DFT results

compound	symmetry	case	method	remark	result	experiment
Al5PAs2Sb2	R3m	neutral antisite Sb on the P sublattice (Sb_P), 70-atom simulation cell	HSE06	-	calculated widest gap near the Fermi level 1.268 eV; calculated gap between filled and empty levels 1.268 eV	-
SnGe2As4	P-42m	Ga incorporated on the Sn sublattice (Ga_Sn), 1 out of 4	HSE06	-	calculated widest gap near the Fermi level 0.458 eV; calculated gap between filled and empty levels 0.000 eV	-
pyrite-type GeN2	-	Ru incorporated on the Ge sublattice (Ru_Ge), 1 out of 16	HSE06	-	calculated widest gap near the Fermi level 2.615 eV; calculated gap between filled and empty levels 0.793 eV	-
ZnAuRbS2	C2/m	Se incorporated on the S sublattice (Se_S), 1 out of 12	evGW0@PBEsol	-	calculated widest gap near the Fermi level 2.847 eV; calculated gap between filled and empty levels 2.847 eV	-
InNaK2Br4	P2/m	-	HSE06	-	calculated widest gap near the Fermi level 3.708 eV; calculated gap between filled and empty levels 3.708 eV	-
M-type LuTaO4	C2/c	Cd substituting for Lu, 1 in 4	HSE06	-	calculated widest gap near the Fermi level 4.934 eV; calculated gap between filled and empty levels 0.199 eV; net spin moment of the cell 1 μB; largest spin moment on one atom 0.298 μB	-
cubic CaSiO3 perovskite	-	Rh incorporated on the Si sublattice (Rh_Si), 1 out of 8	DD-RSH-CAM	doubtful	calculated widest gap near the Fermi level 3.389 eV	-
Na6P2SbSe7	R3m	far pair	r²SCAN	-	calculated widest gap near the Fermi level 0.535 eV; calculated gap between filled and empty levels 0.045 eV	-
SnPb5SSe5	P1	neutral antisite S on the Se sublattice (S_Se) (site 3 of 5), 36-atom simulation cell	HSE06	-	calculated widest gap near the Fermi level 0.682 eV; calculated gap between filled and empty levels 0.682 eV	-
Sr7H12Br2	P-6	Te incorporated on the Br sublattice (Te_Br) (23-fold site), 1 out of 4	r²SCAN0	-	calculated widest gap near the Fermi level 4.451 eV; calculated gap between filled and empty levels 0.000 eV; net spin moment of the cell 1 μB; largest spin moment on one atom 0.512 μB	-
chalcopyrite CuBSe2	-	Ga incorporated on the Cu sublattice (Ga_Cu), 1 out of 8	HSE06	-	calculated widest gap near the Fermi level 0.562 eV; calculated gap between filled and empty levels 0.000 eV	-
GdOCl	P4/nmm	Se incorporated on the Cl sublattice (Se_Cl), 1 out of 8	SOGGA	-	calculated widest gap near the Fermi level 2.221 eV; calculated gap between filled and empty levels 0.000 eV	-
NiS6F2	C2/m	O incorporated on the F sublattice (O_F), 1 out of 8	r²SCAN	-	calculated widest gap near the Fermi level 0.733 eV; calculated gap between filled and empty levels 0.733 eV	-
PdSeO3	-	neutral antisite Pd on the Se sublattice (Pd_Se) in a sheet, 40-atom simulation cell	HSE06	-	calculated widest gap near the Fermi level 1.518 eV; calculated gap between filled and empty levels 1.518 eV	-
In2Ga2P3As	Fmm2	-	HSE06	-	calculated widest gap near the Fermi level 1.426 eV; calculated gap between filled and empty levels 1.426 eV	-
cotunnite HfO2	-	Mg incorporated on the Hf sublattice (Mg_Hf), 1 out of 8	HISS	-	calculated widest gap near the Fermi level 2.948 eV; calculated gap between filled and empty levels 2.773 eV; net spin moment of the cell 2 μB; largest spin moment on one atom 0.671 μB	undoped HfO2 (phase not stated): band gap 5.68 eV (approximate value)
VSe	Cmcm	-	HSE06	-	calculated widest gap near the Fermi level 2.423 eV; calculated gap between filled and empty levels 2.423 eV; largest spin moment on one atom 2.598 μB	-
ScRbO2	I-42d	Ti incorporated on the Sc sublattice (Ti_Sc), 1 out of 8	PBEsol	-	calculated widest gap near the Fermi level 3.548 eV; calculated gap between filled and empty levels 0.000 eV	-
Al3As2Sb	Pm	Sn substituting for Al (site 4 of 6), 1 in 12	HSE06	-	calculated widest gap near the Fermi level 0.630 eV; calculated gap between filled and empty levels 0.000 eV	-
Cs3PS3	R3m	-	HSE06	-	calculated widest gap near the Fermi level 3.311 eV; calculated gap between filled and empty levels 3.311 eV	-
4H-ZnS	-	C incorporated on the Zn sublattice (C_Zn) (site 2 of 2), 1 out of 16	revPBE0	-	calculated widest gap near the Fermi level 2.484 eV; calculated gap between filled and empty levels 2.484 eV	undoped ZnS (4H, P63mc): band gap 3.85 eV
K2Ag2GeS4	No. 70	Rb-for-K substitution, sublattice concentration 1/8	LDA	-	calculated widest gap near the Fermi level 1.595 eV; calculated gap between filled and empty levels 1.595 eV	-
Hg3As2Cl2	P-1	-	OFR2	-	calculated widest gap near the Fermi level 0.913 eV; calculated gap between filled and empty levels 0.913 eV	-
GaInScN3	C2	neutral antisite In on the Ga sublattice (In_Ga) (site 2 of 2), 36-atom simulation cell	r²SCAN	-	calculated widest gap near the Fermi level 2.413 eV; calculated gap between filled and empty levels 2.413 eV	-
TiAu3NaTe4	P-43m	-	PBEsol	-	calculated widest gap near the Fermi level 0.623 eV; calculated gap between filled and empty levels 0.623 eV	-
Al3Ga5As4Sb4	Cm	neutral antisite As on the Sb sublattice (As_Sb) (site 3 of 4), 32-atom simulation cell	HSE06	-	calculated widest gap near the Fermi level 0.729 eV; calculated gap between filled and empty levels 0.729 eV	-
RbNbAsO5Cl	P4/nmm	Mo substituting for Nb, 1 in 4	HSE06	-	calculated widest gap near the Fermi level 2.910 eV; calculated gap between filled and empty levels 2.910 eV; net spin moment of the cell 1 μB; largest spin moment on one atom 0.497 μB	-
MgO	Fm-3m	Ga substituting for Mg, 1 in 16	MGGAC	-	calculated widest gap near the Fermi level 4.202 eV; calculated gap between filled and empty levels 0.000 eV	undoped MgO (Fm-3m): band gap 7.77 eV (reflectance)
TaCa3N3	Cmcm	neutral Ca vacancy defect (Vac_Ca) (4-fold site), 28-atom simulation cell	HSE06	-	calculated widest gap near the Fermi level 0.998 eV; calculated gap between filled and empty levels 0.998 eV	-
Ga2Se2Te	I41md	Cl incorporated on the Te sublattice (Cl_Te), 1 out of 8	HSE06	-	calculated widest gap near the Fermi level 1.822 eV; calculated gap between filled and empty levels 0.000 eV	-
BiSc2SbTe6	P1	As incorporated on the Te sublattice (As_Te) (site 4 of 6), 1 out of 18	TM	doubtful: the moment doesn't fit the electron count, so bands are partly filled on this k-mesh	calculated widest gap near the Fermi level 0.590 eV; calculated gap between filled and empty levels 0.000 eV	-
Bi2OS2	Cmc21	Sn incorporated on the Bi sublattice (Sn_Bi) (3-fold site), 1 out of 12	HSE06	-	calculated widest gap near the Fermi level 0.608 eV; calculated gap between filled and empty levels 0.559 eV; net spin moment of the cell 1 μB; largest spin moment on one atom 0.138 μB	undoped Bi2OS2 (tetragonal layered, CeOBiS2 type, P4/nmm): band gap 0.99 eV (powder, diffuse reflectance)